DFT results

Ge2TaTi2V (Immm, No. 71) was studied in HSEsol+SOC, where its calculated band gap equals 0.00 eV.
Within HSE, Zr3AlN (Cmcm) (-1.5% uniaxial strain along [001]) is found to have a calculated band gap of 0.00 eV.
ordered TaSe0.25S2.75 (Pm, No. 6) (+2% biaxial strain parallel to (010)) was studied in LDA, where its calculated band gap equals 0.00 eV.
Within HSE06+D3(BJ), GeS2 (P42/nmc, No. 137) is found to have a calculated band gap of 2.46 eV. In experiments on GeS2 (phase not stated), the band gap is 3.4 eV.
Within v2-sregTM, C6Nb2Si3W (P3m1, No. 156) (+2% axial strain in the [1-100] direction) is found to have a calculated band gap of 0.00 eV.
Within MS0, Pb4Se7Sn3 (R3m, No. 160) (lattice fixed to that of Pb4Sn3S7) is found to have a calculated band gap of 0.00 eV.
Within HSE06+D3(BJ), C26H26S2 (P-1, No. 2) (P = 2 GPa) (remark: doubtful: the cell isn't fully relaxed) is found to have a calculated band gap of 2.97 eV.
Pb5GeO8 (P-1) (+1% biaxial strain in the (001) plane) was studied in OFR2, where its calculated band gap equals 2.26 eV.
AuNiZn10 (Imm2, No. 44) was studied in HSE, where its calculated band gap equals 0.00 eV.
Within CAM-B3LYP, C5H4N2O3S2 (P-1, No. 2) (-3.6% biaxial strain parallel to (001)) is found to have a calculated band gap of 5.94 eV.
La2BiTe (Cmme) (+1.5% biaxial strain in the (001) plane, other dimensions held) was studied in r²SCAN+SOC, where its calculated band gap equals 0.00 eV.
Within HSE12s, CuLaO3 (Pm-3m, No. 221) (P = 8 GPa) is found to have a calculated band gap of 0.00 eV.
Within r²SCAN, ordered HgSe0.125Te0.875 (Fmm2, No. 42) (lattice fixed to that of Cd8SeTe7) is found to have a calculated band gap of 0.00 eV.
AlMg2NaS3Se (Cm, No. 8) (ε_biax = +2% in the (010) plane, all other strains zero) was studied in mTASK, where its calculated band gap equals 5.95 eV.
Within GGA-PBEsol, CuGa2MnPd4 (P4/mmm, No. 123) is found to have a calculated band gap of 0.00 eV.
ordered GaP0.2As0.8 (Imm2, No. 44) (+1.5% biaxial strain parallel to (001)) was studied in LDA, where its calculated band gap equals 0.47 eV. In experiments on GaP0.2As0.8 (alloy, F-43m), the band gap is 1.67 eV (polycrystal, 1e+17 carriers per cm³, 300 K, direct, electroreflectance).
BrCs2F6Fe (I4/mmm, No. 139) (ferromagnetically ordered) was studied in WC, where its calculated band gap equals 0.19 eV.
Within HSE, cubic SnTe (+1.5% [111] uniaxial strain, lateral dimensions fixed) is found to have a calculated band gap of 0.24 eV. Measurements on unstrained SnTe (rock salt, Fm-3m) find a band gap of 0.18 eV.
Within HSE, BaCu4Se3 (Cmcm, No. 63) is found to have a calculated band gap of 0.75 eV.
Within WC, Br2HfI4In2 (C2/m, No. 12) (-1.5% biaxial strain parallel to (100)) is found to have a calculated band gap of 1.88 eV.
Within GGA-PBEsol, LiCoC2O6 (R-3) is found to have a calculated band gap of 1.31 eV.
ordered RbMg0.5Cd0.5F3 (Fm-3m, No. 225) was studied in HLE16, where its calculated band gap equals 7.06 eV.
ordered In0.5Ga0.5BN2 (P3m1, No. 156) was studied in GGA-PBEsol, where its calculated band gap equals 0.56 eV.
Within GGA-PBEsol, NiPdRh4 (Amm2, No. 38) is found to have a calculated band gap of 0.00 eV.
Pt4Si5V (P3m1, No. 156) (ε_biax = +2.4% in the (0001) plane, all other strains zero) was studied in SCAN+rVV10, where its calculated band gap equals 0.00 eV.
AuBr4CsRb (Pmmm, No. 47) was studied in LDA, where its calculated band gap equals 0.00 eV.
Within PBEsol0, AgCdGaTe3 (P1, No. 1) (ordered, space group Cm, 71% unlike pairs) is found to have a calculated band gap of 1.29 eV.
Cu2GeHgS3Se (Cm, No. 8) was studied in HSE, where its calculated band gap equals 1.07 eV.
Al2As7Ga4In (R3m, No. 160) was studied in HSE, where its calculated band gap equals 1.17 eV.
Within HSE, O8P2SrTi (C2/c, No. 15) is found to have a calculated band gap of 4.51 eV. Measurements on O8P2SrTi (phase not stated) find an optical gap of 3.6 eV (UV absorption edge, UV-Vis absorption).
Within HSE, C40 MoSi2 (+3% axial strain in the [0001] direction) is found to have a calculated band gap of 0.65 eV.
ordered Mg0.5Cd0.5Zn2Rh4Si (I4/mmm, No. 139) (+1.5% [001]/[100] shear strain) was studied in HSE, where its calculated band gap equals 0.00 eV.